Calculated properties

At the DFT (r2SCAN) level, orthorhombic Ru2Ni3Al3Si2 in Amm2 ((001)-plane biaxial strain: +3%) shows a cell parameter a of 3.010 Å, a cell parameter along the b axis of 4.162 Å, a cell length c of 19.83 Å, a density of 6.890 g/cm^3, an average nearest-neighbour interatomic distance of 2.443 Å and a smallest first-neighbour distance of aluminum of 2.478 Å. According to DFT (PBEsol), tetragonal AlB4N5 in I-4m2 (biaxially strained by -1.5% in the (100) plane, cell otherwise fixed) has an electron effective mass of 0.50 m₀. According to vdW-DF2, trigonal CoTeBr in P3m1 has a bulk modulus B0 of 27 GPa. At the rev-vdW-DF2 level, orthorhombic HfSnS2Te2 in Imma shows a DOS within ~0.4 eV of EF of 0.363 states/eV per atom, a Voigt–Reuss–Hill shear modulus of 17.38 GPa, a modulus of elasticity (Hill average) of 44.39 GPa, a Poisson's ratio from the Hill-averaged bulk and shear moduli of 0.277, a speed of sound (longitudinal, polycrystalline) of 3.047 km/s and an isotropic aggregate VS of 1.692 km/s. At the DFT (PBEsol) level, alpha-ZrSi in Pnma shows a mean atomic volume of 17 A^3/atom. In the lab, it shows a volume of 17.41 Å³/atom (diffraction). According to LAK, post-perovskite MgGeO3 in Cmcm ((001)-plane biaxial strain: +1%) has an energy relative to the unstrained structure of 2.166 meV/atom and an average in-plane normal stress (+ tensile, − compressive) of 4.175 GPa. According to hybrid DFT (HSE06), rhombohedral MoWPt6Ge8 in R3 has a theoretical VBM–CBM gap of 0.0 eV. At the SevenNet-0 (machine-learned potential) level, Pt2Si3 in P-3m1 (remark: without LO-TO splitting) shows a highest optical phonon frequency at Γ of 266 1/cm. At the LDA+SOC level, tetragonal NbCo4Al3 in P4/mmm shows a DOS within ~0.2 eV of EF of 0.424 states/eV per atom. According to DFT (r2SCAN), trigonal BeZn2Se2Te in P3m1 has a hole conductivity effective mass (directional harmonic mean) of 0.335 m₀. According to HSE06+D3, trigonal In7GaSe4S4 in P3m1 (-0.75% axial strain in the [0001] direction) has a cell parameter a of 3.914 Å, a cell length c of 33.48 Å, a density of 4.926 g/cm^3, an average nearest-neighbour interatomic distance of 2.557 Å, a smallest first-neighbour distance of indium of 2.524 Å and a maximum distance from In to its first-shell neighbors of 2.793 Å. At the DFT (PBEsol) level, tetragonal NiGaSe2 in P-4m2 (P = 1.5 GPa) shows a DOS within ~0.2 eV of EF of 0.626 states/eV per atom and a Fermi velocity averaged over the Fermi surface of 3.170 10⁵ m/s. At the DFT (r2SCAN) level, orthorhombic Ag5Zn3 in Cmmm shows a DOS within ~0.2 eV of EF of 0.260 states/eV per atom. According to PBEsol+DMFT, MnN2Se2 in P-3m1 (+1.5% biaxial strain in the (0001) plane) has a theoretical VBM–CBM gap of 0.3 eV. According to MACE-MPA-0 (machine-learned potential), tetragonal In4GaN5 in I4/m (+0.8% axial strain in the [100] direction) has a mean atomic volume of 12 A^3/atom. According to PET-OMAD-S (machine-learned potential), Ta5MoSi8 in Amm2 has a formation energy of -0.4 eV per atom.